When ScB3Sb4 (space group Imm2) (at 3 GPa) is calculated with LDA, the near-Fermi-level density of states (DOS, window half-width ≈ 0.2 eV) is 0.534 states/eV per atom.

We ran PBE+D3(BJ) on GaSbTe3 (space group C2/m) and found that its V/N is 28.8 A^3/atom.

We ran MACE-MPA-0 (machine-learned potential) on orthorhombic BaSi₆N₈ (space group No. 44) (+5.4% shear strain between [001] and [010]) and found that its strain energy Es is 8.245 meV/atom and its shear component of the stress tensor is 3.978 GPa.

We ran TPSS on tetragonal BiNbO₄ (space group No. 119) (at 5 GPa) and found that its V/N is 15.7 A^3/atom. As measured, BiNbO4 (P-1) at ambient pressure has a volume of 13.55 Å³/atom (diffraction).